2H-WSe2 (P63/mmc), at 2 GPa by PBE+D3(BJ) => atomic volume 19.2 Å³/atom; vs experiment: WSe2 (P63/mmc) at ambient pressure: volume = 20.26 Å³/atom (diffraction)
hexagonal Ge1 Si1 (P$\bar{6}$m2), biaxially strained by +0.8% in the (10$\bar{1}$0) plane by CHGNet 0.3.0 (machine-learned potential) (remark: without LO-TO splitting) => highest phonon wavenumber at q = 0 (without LO–TO splitting) 357 cm^-1; vs experiment: Si0.5Ge0.5 (diamond-type random alloy, Fd-3m): highest zone-centre phonon = 490 cm⁻¹ (film, 300 K, Raman scattering)
trigonal Ge2 Si1 Sn3 (P3m1) by DFT (LDA) => lowest zone-center optical phonon frequency (negative if imaginary) 44.19 cm^-1
rhombohedral Ga1 O3 Sc1 (R$\bar{3}$), ε_[11$\bar{2}$0] = +0.75%, uniaxial by PET-OMat-S (machine-learned potential) => atomic volume 11.0 Å³/atom
2H-AgGaO$_2$ (P6$_3$/mmc) by PET-MAD-S 1.6+D3(BJ) (machine-learned potential) => atomic volume 11.8 Å³/atom; vs experiment: AgGaO2 (Pna21): volume = 13.59 Å³/atom (293 K, diffraction)
Zn2Si2Se3Te3 (Cm) by PBE+D3(BJ) => atomic volume 25.3 Å³/atom
ScCu2InO4 (C2/m), +0.75% uniaxial strain along [001] by DFT-r2SCAN => ΔE vs. the undeformed cell 0.278 meV atom⁻¹, applied uniaxial stress (σ > 0 for tension) 1.103 GPa
Ba3ZnP2O (P4/mmm) by DFT-PBE (remark: without LO-TO splitting) => highest phonon wavenumber at q = 0 (without LO–TO splitting) 414 cm^-1